DFT results

In the lab, SnCu3 (Pmmn) shows a bulk modulus of 113.8 GPa (ultrasonic pulse-echo). With DFT-PBEsol, we obtain for Cu3Ti-type SnCu3 an incompressibility of 129 GPa. With DFT-r2SCAN, we obtain for AlTiHf (space group P6_3/mmc, hexagonal) a formation enthalpy of -0.29 eV/atom. Calculations on WZr7N8 (space group Fm-3m, cubic) with r²SCAN+rVV10 yield an average volume per atom of 11.7 Å³ per atom. With r²SCAN+rVV10, we obtain for Ca2NaCl5 (space group Cmcm, orthorhombic) a density of 1.97 g/cm³, a ΔE vs. competing phases of 51 meV atom⁻¹ and a cohesion energy of 4.11 eV/atom. With DFT-r2SCAN, we obtain for NaGaO2 (space group Pbca) a magnetic moment per atom of 0.00 μB per atom. Calculations on the (100) surface of NaCd (space group Fd-3m) with DFT-r2SCAN yield a WF of 2.80 eV. Calculations on HfAl2O5 (space group Cmcm, orthorhombic) with DFT-r2SCAN yield a formation enthalpy of -3.40 eV/atom. Calculations on Zn2Y2Te (space group P-6m2, hexagonal) with DFT-r2SCAN yield a formation enthalpy of -0.90 eV/atom.